DFT results

- NaRhGa [P4/nmm]: MACE-MPA-0 (machine-learned potential) (remark: without LO-TO splitting) highest zone-center phonon 234 cm⁻¹
- wurtzite zinc monoselenide, (112̄0) biaxial strain, ε = -1%: DFT-PBEsol (remark: without LO-TO splitting) highest zone-center phonon 221 cm⁻¹; vs lab value: unstrained ZnSe (zinc blende, F-43m): highest zone-centre phonon 205 cm⁻¹ (powder, 300 K, Raman scattering)
- LiCu₃ [Pm3̄m]: DFT (LDA) (remark: without LO-TO splitting) highest zone-center phonon 446 cm⁻¹
- VIr [Pm3̄m]: WC (remark: without LO-TO splitting) highest zone-center phonon 171 cm⁻¹
- Nb2VMoC4 [R3m]: DFT-PBEsol (remark: without LO-TO splitting) highest zone-center phonon 676 cm⁻¹
- WRh2Al [P4/mmm]: DFT (LDA) (remark: without LO-TO splitting) highest zone-center phonon 359 cm⁻¹
- In2AlN3 [P-3m1]: DFT-PBEsol (remark: without LO-TO splitting) highest zone-center phonon 604 cm⁻¹
- ordered InBr₂I₀.₅Cl₀.₅ [Cm], with the lattice vectors of Sc₂Br₄ICl: HSE06+D3 (remark: without LO-TO splitting) highest zone-center phonon 242 cm⁻¹
- Pd₂Cu₃In₃ [P6̄2m], with the lattice vectors of Pd₂Au₃In₃: DFT-r2SCAN (remark: without LO-TO splitting) highest zone-center phonon 153 cm⁻¹
- clausthalite (lead monoselenide): DFT (LDA) (remark: without LO-TO splitting) highest zone-center phonon 65 cm⁻¹; vs lab value: zone-centre TO phonon 44 cm⁻¹ (300 K)
- GePTe₃ [R3̄], (0001) biaxial strain, ε = -3%: rVV10 (remark: without LO-TO splitting) highest zone-center phonon 268 cm⁻¹
- TiAs₂S₆ [R3]: DFT (LDA) (remark: without LO-TO splitting) highest zone-center phonon 396 cm⁻¹
- SrCdSi [P6₃/mmc]: PET-MAD-S 1.6 (machine-learned potential) (remark: without LO-TO splitting) highest zone-center phonon 273 cm⁻¹
- Ag₂MnPbS₄ [I4̄2m]: PET-OMat-S (machine-learned potential) (remark: without LO-TO splitting) highest zone-center phonon 335 cm⁻¹
- 6H-CdI2 [P3m1]: rVV10 (remark: without LO-TO splitting) highest zone-center phonon 141 cm⁻¹
- ordered PbS₀.₂₅Se₀.₅Te₀.₂₅ [P4̄m2]: DFT-PBEsol (remark: without LO-TO splitting) highest zone-center phonon 191 cm⁻¹
- CuO [P42/mmc]: DFT-r2SCAN (remark: without LO-TO splitting) highest zone-center phonon 537 cm⁻¹; vs lab value: CuO (monoclinic tenorite, C2/c): highest zone-centre phonon 633.5 cm⁻¹ (powder, in situ Raman)
- MoWO₅ [I4mm]: DFT-r2SCAN (remark: without LO-TO splitting) highest zone-center phonon 926 cm⁻¹
- WPt5 [P-62m], at 1.5 GPa: DFT-HSE06 (remark: without LO-TO splitting) highest zone-center phonon 191 cm⁻¹
- MgTiPtZn [F4̄3m]: DFT-PBEsol (remark: without LO-TO splitting) highest zone-center phonon 300 cm⁻¹
- wurtz-kesterite CZSiS, (001) biaxial strain, ε = -1.5%: DFT-PBEsol (remark: without LO-TO splitting) highest zone-center phonon 518 cm⁻¹
- CoNiGe4 [R-3m], at 5 GPa: DFT-r2SCAN (remark: without LO-TO splitting) highest zone-center phonon 265 cm⁻¹
- BN (boron nitride) [Fmm2], (010) biaxial strain, ε = -1%: rev-vdW-DF2 (remark: without LO-TO splitting) highest zone-center phonon 1398 cm⁻¹; vs lab value: unstrained BN (hexagonal, AA' stacking, P63/mmc): highest zone-centre phonon 1367 cm⁻¹ (infrared spectroscopy)
- LaMn₂GeSi [I4mm]: SevenNet-0 (machine-learned potential) (remark: without LO-TO splitting) highest zone-center phonon 342 cm⁻¹
- VCo [Pm3̄m]: HSEsol (remark: without LO-TO splitting) highest zone-center phonon 263 cm⁻¹
- RbCdClBr2 [P21/m], -1.5% biaxial strain in the (001) plane: DFT-r2SCAN (remark: without LO-TO splitting) highest zone-center phonon 253 cm⁻¹
- CoNiZn2 [P4/mmm]: optB88-vdW (remark: without LO-TO splitting) highest zone-center phonon 272 cm⁻¹
- Sr2CrSbO6 [C2/m]: DFT-r2SCAN (remark: without LO-TO splitting) highest zone-center phonon 791 cm⁻¹
- YCu3P [I4mm]: DFT-HSE06 (remark: without LO-TO splitting) highest zone-center phonon 332 cm⁻¹
- Na₂PbI₄ [Cmmm], (001) biaxial strain, ε = +1.2%: DFT-r2SCAN (remark: without LO-TO splitting) highest zone-center phonon 152 cm⁻¹
- ordered Sn₀.₀₆₂₅Ge₀.₇₅Si₀.₁₈₇₅ [P3m1]: DFT-r2SCAN (remark: without LO-TO splitting) highest zone-center phonon 398 cm⁻¹
- Lu₂CrO₆ [I4̄2m]: DFT-PBEsol (remark: without LO-TO splitting) highest zone-center phonon 967 cm⁻¹